First-principles data

GGA-PBE gives the calcium manganese titanium oxide Ca2MnTiO6 (space group No. 14) a volume of 11 Å³/atom.
In experiments on Sr2FeWO6 (P21/c), the volume is 12.57 Å³/atom (diffraction). r2SCAN+U gives Sr2FeWO6 (space group I4) a volume of 13 Å³/atom.
r²SCAN predicts that CrRuSbO6 (space group No. 102) has a volume of 11 Å³/atom.
r2SCAN+rVV10 gives ordered Ba0.5Sr0.5I2 (space group No. 19) a volume of 44 Å³/atom.
HSEsol gives CsBeAuS2 (space group Cmme) a volume of 24 Å³/atom.
r²SCAN gives the Mg-Zr-Ir compound MgZrIr2 (space group No. 225) a volume of 16 Å³/atom.
r²SCAN predicts that Li5ON (space group No. 44) has a volume of 11 Å³/atom.
r2SCAN+U predicts that the sodium iron fluoride NaFeF6 (space group No. 102) has a volume of 14 Å³/atom.
In the lab, CaZnSn (P63mc) shows a volume of 23.86 Å³/atom (diffraction). r²SCAN predicts that CaZnSn (space group P-6m2) has a volume of 25 Å³/atom.
GGA-PBE gives La2Pd2In (space group P4/mbm) a volume of 25 Å³/atom.
HSE gives RbSbF6 (rubidium hexafluoroantimonate) (space group No. 148) a volume of 25 Å³/atom.
DFT-LDA gives Lu4MnNi3Si4 (space group P21/m) a volume of 15 Å³/atom.
r2SCAN+U predicts that CoReF6 (space group R-3) has a volume of 13 Å³/atom.
r2SCAN+U+rVV10 gives the potassium cobalt chloride KCoCl3 (space group No. 62) a volume of 23 Å³/atom.
r²SCAN predicts that Mn5P3N8 (space group No. 1) has a volume of 11 Å³/atom.
r²SCAN gives the manganese iron boride Mn3Fe2B2 (space group No. 38) a volume of 10 Å³/atom.
r2SCAN+rVV10 gives InSbF6 (space group No. 148) a volume of 15 Å³/atom.
When CoO(OH) (P63/mmc) is measured, the volume is 7.77 Å³/atom (diffraction). r2SCAN+U predicts that CoO(OH) (cobalt(III) oxyhydroxide) (space group No. 62) (NM calculation) has a volume of 7 Å³/atom.
r2SCAN+rVV10 gives the cesium sodium cadmium telluride CsNaCdTe2 (space group No. 119) a volume of 36 Å³/atom.
r²SCAN gives the lutetium nickel carbide LuNiC2 (space group No. 129) a volume of 11 Å³/atom.
As measured, Co2Si (Pnma) has a volume of 10.89 Å³/atom (diffraction). r²SCAN predicts that orthorhombic dicobalt silicide has a volume of 10 Å³/atom.
r²SCAN gives BeClF (space group No. 82) a volume of 18 Å³/atom.
GGA-PBE gives LiCuAl2S4 (space group I-4) a volume of 19 Å³/atom.
In the lab, BaTaS3 (P63/mmc) shows a volume of 23.31 Å³/atom (diffraction). r²SCAN predicts that the barium tantalum sulfide BaTaS3 (space group No. 194) has a volume of 24 Å³/atom.